At the PET-OMAD-S (machine-learned potential) level, the nickel antimonide Ni3Sb (P63/mmc, #194) (under biaxial strain of +1.5% in the (0001) plane, other dimensions fixed) (remark: without LO-TO splitting) shows a maximum zone-center phonon frequency (no LO-TO splitting) of 255 1/cm. At the LDA level, Li2PbNAs (P4/mmm, #123) (+0.5% (001) biaxial strain) shows a mean density of states in a window of roughly ±0.2 eV centred on EF of 0.506 states/eV per atom, an energy difference ΔE with respect to the unstrained lattice of 0.383 meV/atom and an average in-plane stress (tensile positive) of 0.812 GPa. At the rev-vdW-DF2 level, brookite TiO2 (Pbca) (+2.4% biaxial strain in the (001) plane) shows a calculated band gap of 2.23 eV. When unstrained TiO2 (brookite, Pbca) is measured, the band gap is 3.0 eV. At the PBEsol level, L12 Fe3Ni (Pm-3m, #221) (-3.6% (111) biaxial strain) shows a mean density of states in a window of roughly ±0.2 eV centred on EF of 1.509 states/eV per atom, a spin polarization around the Fermi energy of 30.42 %, a maximum atom-resolved spin moment of 1.543 Bohr magnetons and an average in-plane stress (tensile positive) of -19.79 GPa. According to r²SCAN, SrCaGaSbO6 (I-4, #82) (remark: doubtful) has a reciprocal of the direction-averaged inverse hole effective mass of 1.432 m0. At the r²SCAN level, B2 TiZn (starting from the CsCl-type structure) shows a G_VRH of 55.02 GPa, a Hill-averaged Young's modulus of 144.0 GPa, a c11 of 151.1 GPa, a c12 of 113.0 GPa, a c44 of 107.8 GPa and a Poisson's ratio (Hill) of 0.309. According to r²SCAN, Tl2LiSbI6 (Fm-3m, #225) (in the unit cell of Cs2LiSbI6) has a calculated band gap of 2.03 eV. At the PBEsol level, Ba2Fe4P3Br3 (Amm2, #38) (+3% axial strain along [100] at fixed cross-section) shows a mean density of states in a window of roughly ±0.4 eV centred on EF of 0.658 states/eV per atom, a spin polarization around the Fermi energy of -32.72 %, a maximum atom-resolved spin moment of 2.506 Bohr magnetons and a uniaxial stress (+ tensile, − compressive) of 2.453 GPa. According to PW91, the titanium gallium oxide TiGa3O6 (R3, #146) (in the unit cell of TiIn3O6) has a mean density of states in a window of roughly ±0.2 eV centred on EF of 0.202 states/eV per atom. At the PBE level, the hafnium germanide HfGe (P-3m1, #164) shows a mean density of states in a window of roughly ±0.2 eV centred on EF of 0.585 states/eV per atom and an average band velocity magnitude at EF of 4.302 10⁵ m/s. At the PBEsol level, CoAg2Cu intermetallic (P2/m, #10) (-1.6% (010) biaxial strain) shows a magnetic moment per atom of 0.39 μB per atom. At the PBE level, PbHfO2S (Pmm2, #25) (8 GPa) shows an average volume per atom of 16.6 Å3/atom. According to PBE, the tantalum titanium nitride TaTiN2 (Imm2, #44) has an average volume per atom of 10.4 Å3/atom. According to PBE, the lead cadmium zinc selenide Pb6CdZnSe8 (P2/m, #10) (+3% (001) biaxial strain) has an average volume per atom of 29.2 Å3/atom. According to vdW-DF2, TiAg intermetallic (P4/nmm, #129) (remark: doubtful: it includes the strain energy of another functional's geometry) has a formation energy per atom of 0.10 eV atom⁻¹. Experimentally, it has a formation enthalpy of -3.199 kJ/mol (powder, direct synthesis calorimetry). According to HSE06@PBE, laffittite (AgHgAsS3) (under biaxial strain of -4.5% in the (001) plane, other dimensions fixed) has a calculated band gap of 1.95 eV. Experimentally, unstrained AgHgAsS3 (Cc) has a band gap of 1.9 eV (powder). At the TPSS level, proustite Ag3AsS3 (under biaxial strain of -3.6% in the (0001) plane, other dimensions fixed) shows a reciprocal of the direction-averaged inverse hole effective mass of 0.466 m0. According to optB88-vdW, a free-standing 2D crystal of indium selenide InSe has a minimum optical phonon frequency ω_min at the Γ point (imaginary modes negative) of 36.94 1/cm. According to PET-OMat-S+D3(BJ) (machine-learned potential), the bismuth vanadium carbide BiVC2 (R3m, #160) (remark: doubtful: the cell is unstable against strain in DFT) has a bulk modulus B of 107 GPa. At the GW (G₀W₀@PBE) level, In3AlN4 (P3m1) shows a calculated band gap of 0.74 eV. According to rigid-ion Morse (force field), TiSi2GeO8 (P-1, #2) has an average volume per atom of 9.1 Å3/atom. At the PBE level, a free-standing 2D crystal of bismuth chloride BiCl3 shows an ionization potential (IP) of 7.78 eV. At the PBE level, the cobalt nickel silicide CoNiSi4 (P4/mmm, #123) (+1.5% (001) biaxial strain) shows a strain perpendicular to the (001) plane of -1.617 %. At the PBE+D4 level, Zn4Se2STe (Pm, #6) shows a conduction-band effective mass of 0.11 m0. According to PET-MAD-S 1.6 (machine-learned potential), ordered LaCl1.5Br1.5 (P-6, #174) has a formation energy per atom of -2.63 eV atom⁻¹. At the EAM (force field) level, Cu2CoAl intermetallic (P-3m1, #164) ([0001] axis strained uniaxially by +1.5%) shows an energy difference ΔE with respect to the unstrained lattice of 1.175 meV/atom and a uniaxial stress (+ tensile, − compressive) of 1.956 GPa. At the PBEsol level, ordered Sc0.5In0.5N (P4/mmm, #123) ([110] axis strained uniaxially by +3.6%) shows a minimum optical phonon frequency ω_min at the Γ point (imaginary modes negative) of -60.20 1/cm. According to PBEsol, Sc4RuZnGa2 intermetallic (R-3m, #166) ([0001] axis strained uniaxially by -2.25%) has an average transverse strain of 0.432 %. At the revPBE level, the aluminum yttrium oxide AlYO3 (P3m1, #156) (6 GPa) shows an average volume per atom of 12.0 Å3/atom. Measurements on AlYO3 (P63/mmc) at ambient pressure find a volume of 12.34 Å³/atom (diffraction). At the r²SCAN level, the yttrium scandium indium nitride Y2ScInN4 (R-3m, #166) shows a c13 of 90.44 GPa, a c33 of 352.7 GPa and a c44 of 97.13 GPa. According to r²SCAN, LaGa2 (P6/mmm) has a mean density of states in a window of roughly ±0.2 eV centred on EF of 0.456 states/eV per atom and an average band velocity magnitude at EF of 5.221 10⁵ m/s. At the r²SCAN level, the lanthanum lutetium aluminum oxide LaLuAl2O6 (P-3m1, #164) shows a calculated band gap of 3.94 eV.